At the SevenNet-l3i5 (machine-learned potential) level, MgHF (space group P4/nmm) shows a ΔH_f of -1.76 eV atom⁻¹. At the PET-MAD-S 1.6 (machine-learned potential) level, KRb5Cu2Br4 (space group C2/m, #12) (on the lattice of KRb5Au2Br4) shows a bulk modulus B of 11 GPa. At the DFT-PBEsol level, Li3CuF6 (space group R3, #146) shows a ΔH_f of -2.35 eV atom⁻¹. In experiments on C5H11NO5 (Cc) at ambient pressure, the volume is 8.36 Å³/atom (122 K, diffraction). At the rVV10 level, C5H11NO5 (space group Cc, #9) (at 4 GPa) shows a cell volume per atom of 7.2 Å3/atom. According to MACE-MPA-0 (machine-learned potential), Mn3CoGa4 (space group P4/mmm, #123) has a cell volume per atom of 13.4 Å3/atom. According to DFT (LDA), ScInS2 (space group P6_3/mmc, #194) (+1% biaxial strain in the (10-10) plane) has a harmonic average of the effective mass of holes over crystal directions of 0.291 m_e. According to r²SCAN+D3(BJ), C8H8BrNSe2 (space group P21) has a shortest C nearest-neighbour distance of 1.080 angstrom and a longest C–neighbour distance in the first coordination sphere of 1.449 angstrom. According to MACE-MPA-0 (machine-learned potential), Co7Ag (space group P-6m2, #187) has a cell volume per atom of 11.8 Å3/atom. According to PET-OMat-S (machine-learned potential), Ir2Ni3 (space group I4/mmm, #139) has a lowest optical-branch frequency at the BZ center (negative for an imaginary mode) of 81.08 1/cm. According to MACE-MPA-0 (machine-learned potential), RbHg4P3 (space group R-3m) (remark: without LO-TO splitting) has a highest-frequency Γ mode without LO–TO splitting of 227 1/cm. According to DFT (r2SCAN), V4Ga2GeC (space group P-3m1, #164) has a mass per unit volume of 6.779 g/cm3, an average distance from each atom to its closest neighbor of 2.410 angstrom, a length of lattice vector a of 2.849 angstrom, a unit-cell edge length c of 14.91 angstrom and an average distance from the V site to its first coordination shell of 2.603 angstrom. At the DFT-PBEsol level, ordered CdSe0.8Te0.2 (space group R3m, #160) (-0.5% biaxial strain in the (11-20) plane) shows a cell volume per atom of 29.2 Å3/atom. At the SOGGA level, Sc4AsSb2Bi (space group P2/m, #10) shows an electronic density of states near the Fermi level (within about 0.2 eV) of 0.194 states/eV per atom. According to r²SCAN+D3(BJ), TeAsI (space group P3m1, #156) has a bulk modulus B of 25 GPa. According to DFT (LDA), ordered Si1.5Ge0.5C (space group Cm, #8) (+1.5% biaxial strain in the (001) plane) has a cell volume per atom of 13.1 Å3/atom. At the MACE-MPA-0 (machine-learned potential) level, Ba3Au2Zn2P4 (space group P-3m1, #164) shows a ΔH_f of -0.77 eV atom⁻¹.